Calculated properties

crystal	space group	system	experiment	method	remark	result
21R-SiC	-	Pd atom occupying a Si lattice site (Pd_{Si}) (site 7 of 7), 14.3% Pd-doped	-	r2SCAN	-	lattice constant a 3.075 Å; lattice constant c 54.62 Å; mean distance from the doped site to its 4 nearest neighbours 2.080 Å; change in volume per atom 3.099 %
InGaSe2	Pmma	Pb substituting for In, 1 in 8	-	LDA	doubtful	net spin moment of the cell 0.000 μB; largest spin moment on one atom 0.000 μB
SrRuPF	P4/nmm	(100) surface, 14.0 Å film	-	SG4	-	calculated band gap 0.0 eV
CuPt₂SrSi₂	-	thin film exposing the (101̄0) face, thickness ≈ 11 Å, indices referred to the ordered cell, Ni substituted for the outermost Pt	-	HSE06	doubtful	work function 4.3 eV
BaInGa2Ge	C2	(100) surface, 7.2 Å film	-	HSE06	-	calculated band gap 0.0 eV
monoclinic Cd₂MgTe₃	Cc, No. 9	-	-	PBEsol	-	volume 34 Å³/atom
monoclinic Na₂HOBr	P2₁/m, No. 11	-	-	r2SCAN+D4	-	volume 16 Å³/atom
tetragonal Nb₂HfSi₂	P4/mbm, No. 127	(100) slab, thickness t = 10.2 Å	-	PBEsol	-	surface energy 2.9 J/m2
tetragonal InCuTe₂	I4̄2d, No. 122	-	density 6 g/cm³ (chalcopyrite), a = 6.179, c = 12.36 Å (tetragonal)	HSE06	-	density 5.889 g/cm³; mean distance to the nearest neighbour 2.661 Å; lattice constant a 6.246 Å; lattice constant c 12.54 Å; mean distance from Te to its 4 nearest neighbours 2.712 Å
Nb3VTe8	R-3m	sheet, 1 layer	-	HSE06+D3(BJ)	not the ground state	magnetic moment 0.2 μB/atom
orthorhombic Sn₂SrSe₃	Pmc2₁, No. 26	(010) slab, thickness t = 11.0 Å	-	r2SCAN	-	ionization potential 5.0 eV
antifluorite Mg₂Ge	-	(110) slab, thickness t = 9.0 Å	-	PBEsol	-	electron affinity 3.6 eV
orthorhombic Nb₁₃Ti₃	Amm2, No. 38	Sc atom occupying a Ti lattice site (Sc_{Ti}) (next to 12 Nb and 2 Ti), on 1 of 6 sublattice sites	-	PBEsol	-	substitution energy 0.4 eV
rhombohedral PtMg₂Sr	R3m, No. 160	(112̄0) slab, thickness t = 13.8 Å	-	HSE06	doubtful: it includes the strain energy of another functional's geometry	surface energy 0.7 J/m2
orthorhombic Au₃SbBi₂	Cmcm, No. 63	-	-	AM05	-	density of states within about 0.4 eV of the Fermi level 0.420 states/eV per atom
tetragonal Cu₂LaGeSi	I4mm, No. 107	-	-	LDA	-	density of states within about 0.4 eV of the Fermi level 0.271 states/eV per atom
orthorhombic MgBaTe₂O₇	Ama2, No. 40	Bi atom occupying a Te lattice site (Bi_{Te}) (4-fold site), on 1 of 12 sublattice sites	-	r2SCAN	doubtful: the cell isn't fully relaxed	net spin moment of the cell 1 μB; largest spin moment on one atom 0.175 μB
tetragonal Ni₅Mn₂Cr	I4/mmm, No. 139	-	-	PBEsol	doubtful	magnetic moment 0.7 μB/atom
cubic Mo₃Ti	Fm3̄m, No. 225	-	-	r2SCAN	-	density of states within about 0.4 eV of the Fermi level 0.798 states/eV per atom; energy of mixing from Mo and Ti in the Im-3m structure -141.2 meV/atom
triclinic ScSb₃Se₄Te₂	P1, No. 1	-	-	optB88-vdW	-	calculated widest gap near the Fermi level 0.725 eV; calculated gap between filled and empty levels 0.725 eV
Sr6AsPSb2	Pmm2	-	-	optB88-vdW	-	volume 35 Å³/atom
cubic Au₃In	Fm3̄m, No. 225	-	Au3In (Pmmn): volume 17.98 Å³/atom (diffraction)	OFR2	-	volume 18 Å³/atom
rhombohedral ZnCu₂RuY₄	R3̄m, No. 166	-	-	PBEsol	-	formation energy -0.3 eV/atom
KZn4P3	R-3m	(11-20) surface, 10.0 Å film	-	r2SCAN	-	surface energy 0.6 J/m2
rhombohedral V₂NbTaPbO₁₁	R3m, No. 160	-	-	OFR2	-	volume 15 Å³/atom
monoclinic Sn₃CuAu₂	C2/m, No. 12	(100) slab, thickness t = 6.5 Å	-	HSE06	-	density of states within about 0.2 eV of the Fermi level 0.371 states/eV per atom
rhombohedral La₈Ge₃AsTe₄	R3̄m, No. 166	neutral vacant Ge site (Va_{Ge}), 32-atom host supercell	-	PBEsol	-	density of states within about 0.4 eV of the Fermi level 0.437 states/eV per atom
tetragonal Cr₄Mo₅	I4/mmm, No. 139	-	-	r2SCAN	-	density of states within about 0.4 eV of the Fermi level 0.691 states/eV per atom
monoclinic Al₄Cu₃Ag₂Ti	Cm, No. 8	(010) slab, thickness t = 8.3 Å	-	r2SCAN+D3(BJ)-ATM	-	density of states within about 0.2 eV of the Fermi level 0.437 states/eV per atom
hexagonal Pb₆SeS₅	P6̄2m, No. 189	-	-	PBEsol	-	shear modulus (Hill average) 25.43 GPa; Young's modulus (Hill average) 66.34 GPa; highest zone-centre vibration of the computed cell 224.8 cm⁻¹; Poisson's ratio (Hill average) 0.304; longitudinal speed of sound in a polycrystal 3.416 km/s; transverse speed of sound in a polycrystal 1.811 km/s
Mg2Pd3Zn4	C2/m	(010) surface, 7.8 Å film	-	optB88-vdW	doubtful: it includes the strain energy of another functional's geometry	surface energy 1.4 J/m2
tetragonal Al₃InP₄	P4̄m2, No. 115	Sn atom occupying an Al lattice site (Sn_{Al}) (site 1 of 2), on 1 of 12 sublattice sites	-	HSE06	doubtful: the cell isn't fully relaxed	substitution energy 2.4 eV